Simulation summary

- VTi3Ta2C3 [P3m1, #156]: GGA-PBEsol V/N 12.7 Å³ per atom
- Bi2HfBa [R-3m, #166]: r²SCAN density of states within about 0.2 eV of the Fermi energy 0.183 states/eV per atom, Fermi-surface average of vF 5.521 10⁵ m/s
- Al2CuPt [I4/mmm, #139]: GGA-PBEsol a 4.217 Å, cell length c 6.123 Å, density 9.532 g cm⁻³, mean nearest-neighbor separation 2.606 Å
- In6P3NSb2 [P3m1, #156]: HSE heat of formation -0.04 eV per atom
- SrCa4O5 [C2/m]: r²SCAN ε(0) 15.4
- RuRh4Al5 [P4/mmm]: MACE-MPA-0 (machine-learned potential) heat of formation -1.04 eV per atom
- ScPd5P [P4/mmm]: HSE12s+SOC V/N 15.2 Å³ per atom
- Ga2SeTe2 [Cm]: r²SCAN ε(0) 11.4
- BaIn2SnO6 [R3]: GGA-PBEsol average electron effective mass 0.20 mₑ
- CaSn2S3 [I4/mmm]: DFT-LDA lowest q = 0 optical phonon frequency ν_opt (minus sign if imaginary) 53.37 1/cm
- Au [R-3m, #166]: r²SCAN (remark: doubtful) total energy with respect to the face-centered cubic phase -0.15 meV/atom
- ZnSiN2 [I-42d], +1.2% biaxial strain in the (001) plane: HSE06+BSE RI at 589 nm (incl. excitons) 2.325; vs measured: ZnSiN2 (Pna21): refractive index 2.179 (film, at 676.4 nm, in the basal plane, TE min guided mode, assumed to be n_x)
- HgMgS2 [Pmc21, #26]: GGA-PBEsol polycrystalline P-wave velocity 4.000 km s⁻¹, aggregate shear-wave velocity VS 1.806 km s⁻¹, Debye temperature from elastic constants 210.4 K
- Ti4GeC2S [P-6m2, #187]: GGA-PBEsol (remark: without LO-TO splitting) top zone-centre optical mode 636 1/cm
- Ru4C2SSe [P-6m2, #187]: GGA-PBEsol lowest q = 0 optical phonon frequency ν_opt (minus sign if imaginary) 27.45 1/cm
- Al4In3As7 [R3m, #160]: GGA-PBEsol average electron effective mass 0.05 mₑ
- Ca2AuBi [Fm-3m], -2.25% biaxial strain in the (001) plane: r²SCAN elastic strain energy 9.869 meV/atom, mean in-plane stress σ∥ (positive = tensile) -2.655 GPa
- Ti2HfSi6 [C222, #21]: HSE V/N 14.7 Å³ per atom
- Zn2AuPtSr2Si4 [C222, #21]: OFR2 heat of formation -0.55 eV per atom
- CaMg2As2O8 [P-3], on the lattice of CaMg2P2O8: r²SCAN mean nearest-neighbor separation 1.738 Å, ⟨d⟩ from the As site to its 4 NNs 1.668 Å
- TiLi2F6 [P-31m, #162]: GGA-PBEsol lowest q = 0 optical phonon frequency ν_opt (minus sign if imaginary) 168.6 1/cm, relative permittivity εr (electronic contribution, averaged over directions) 2.580, n_avg (long-wavelength limit, mean over directions) 1.606, birefringence n∥ − n⊥ relative to the optic axis 0.019
- Zn4MgSe2Te3 [R3m, #160], -1% strain applied along the [1-100] axis: GGA-PBEsol elastic strain energy 0.507 meV/atom, tension-positive uniaxial stress -0.609 GPa
- W2N [P63/mmc, #194], ε_biax = +1.6% in the (0001) plane: WC V/N 12.3 Å³ per atom
- Ge3Si [Pmma], -1.5% biaxial strain in the (010) plane: GFN1-xTB (tight binding) (remark: without LO-TO splitting) top zone-centre optical mode 337 1/cm
- Hf3Ag [P4/mmm]: r²SCAN lowest q = 0 optical phonon frequency ν_opt (minus sign if imaginary) 86.81 1/cm, phonon resistivity ρph perpendicular to c at T = 300 K 39.19 μΩ-cm, c-axis electron-phonon resistivity at 300 K 61.48 μΩ-cm, λ 0.414, electron mean free path (EMFP) at 300 K 4.854 nm
- zinc-blende CdS, -2% strain applied along the [110] axis: r²SCAN elastic strain energy 1.740 meV/atom, tension-positive uniaxial stress -0.994 GPa
- Fe2RuZn3 [P4/mmm], on the lattice of Fe2RuAl3: r²SCAN (remark: doubtful: it relaxed to a cell whose proportions differ from the given one's by over 8%; without LO-TO splitting) top zone-centre optical mode 260 1/cm
- CuRu2Ti3 [P4/mmm, #123]: r²SCAN ρ0λ along c 16.75 10⁻¹⁶ Ω m²
- SnTiO4 [I-4m2, #119]: GGA-PBEsol V/N 12.7 Å³ per atom
- ZnMg5Te6 [P-31m, #162], -1% strain applied along the [0001] axis: HSE V/N 25.6 Å³ per atom
- GeSi3C6 [Cm, #8], P = 5 GPa: PET-OMAD-S (machine-learned potential) (remark: without LO-TO splitting) top zone-centre optical mode 1058 1/cm
- Bi2O2S [Pnnm, #58]: r²SCAN a 3.921 Å, lattice constant b 11.96 Å, cell length c 3.849 Å, density 8.865 g cm⁻³, mean nearest-neighbor separation 2.368 Å; vs measured: a = 3.874 Å (X-ray diffraction, on the paper's own axes)